Within DFT (LDA), CdGaAsS (space group R3m) is found to have a frequency of the lowest Γ-point optical mode (negative values denote imaginary frequencies) of 48.41 cm^-1.
Within DFT-HSE06, SrOs2O6 (space group P-31m) is found to have an E_form of -1.33 eV atom⁻¹.
Within AM05, Nb2Cr3Mo (space group R-3m) is found to have a DOS near E_F (about ±0.2 eV) of 1.209 states/eV per atom.
Within DFT-r2SCAN, Sb6O8S (space group R-3) is found to have a Θ_D (elastic) of 227.3 K.
C15 TiCr2 (-3% equibiaxial strain in (001)) was studied in OFR2, where its mean atomic volume equals 12.6 Å^3/atom. In experiments on unstrained TiCr2 (P63/mmc), the volume is 14.05 Å³/atom (diffraction).
Within DFT-r2SCAN, Ir2Si (space group Fm-3m) is found to have an a of 5.610 Å, a crystal density of 15.52 g/cm3 and a mean nearest-neighbor separation of 2.429 Å. As measured, Ir2Si (Pnma) has a density of 17.066 g/cm³ (X-ray).
TiTa4Mo (space group P-1) was studied in N12, where its mean atomic volume equals 17.0 Å^3/atom.
GaAl4N3As2 (space group R3m) was studied in DFT-r2SCAN, where its mean atomic volume equals 15.2 Å^3/atom.
Within DFT-r2SCAN, Pt2CuAl (space group I4/mmm) is found to have a resistivity ρ at 300 K of 4.2 uOhm cm.
Within DFT-PBEsol, CdZnGe2Bi4 (space group I-4) (-4.5% biaxial strain in the (001) plane, other dimensions held) is found to have a DOS near E_F (about ±0.2 eV) of 0.105 states/eV per atom, a total energy per atom referenced to zero strain of 41.91 meV per atom and an average in-plane stress (tensile positive) of -5.077 GPa.
K2Li4AsSb (space group Pmm2) was studied in WC, where its E_form equals -0.62 eV atom⁻¹.
Within SOGGA11, Ti2Ni2Pd (space group C2/m) is found to have a mean atomic volume of 14.5 Å^3/atom.